Calculated properties

Compound; Space group; Case; measured; Functional; Calculated Eg [eV]
tetragonal Nb8Pd intermetallic; I4/mmm; -; -; GGA-PBEsol; 0.00
monoclinic ordered Sc0.5Al0.5N; C2/m; +2% uniaxial strain along [100], other dimensions held; -; HSE06; 1.86
monoclinic MoW5 intermetallic; C2/m; -; -; PBEsol+DMFT; 0.00
Ga4Al2AsP5; Cm; -; -; optPBE-vdW; 1.43
cubic manganese germanide (Mn3Ge); Fm-3m; -; Mn3Ge (phase not stated): band gap = 0 eV (a metal, no gap); r²SCAN; 0.00
hexagonal GaInO3; -; -; GaInO3 (β-Ga2O3 type, C2/m): band gap = 3.3 eV (approximate); HISS; 4.35
tetragonal silver thiogallate; -; -; band gap = 2.75 eV (298 K); HSE06; 2.23
rhombohedral strontium sulphide; R3m; -; SrS (Fm-3m): band gap = 4.1 eV; GW (G0W0 from r²SCAN); 4.33
tetragonal cesium lead fluoride (CsPb2F5); I4/mmm; +1.6% uniaxial strain along [100]; -; GGA-PBEsol; 3.58
rhombohedral rubidium yttrium indium fluoride (RbYIn2F6); R3; at 1.5 GPa; -; HSE06; 4.26
B4P3N; Imm2; +1% biaxial strain in the (010) plane; -; DD-RSH-CAM; 0.90
tetragonal Ni2AgZn intermetallic; P4/mmm; -; -; HSE03; 0.00
cubic barium zirconium niobium oxide (Ba2ZrNbO6); Fm-3m; at 6 GPa; -; HSEsol; 0.00
Ba2HfTiRh2P4; C222; -; -; HSE12; 0.00
rhombohedral Sn3In3Sr2BaH3; R3; -; -; revM11; 4.46
Pb5SeTe4; C2/m; -; -; HSE06; 1.08